Simulation summary

[DFT (PBE)] Mo3Pt (Pm-3m, No. 221): volume per atom = 15.7 A^3/atom [experimental value: Mo3Pt (Pm-3n): volume = 15.50 Å³/atom (diffraction)]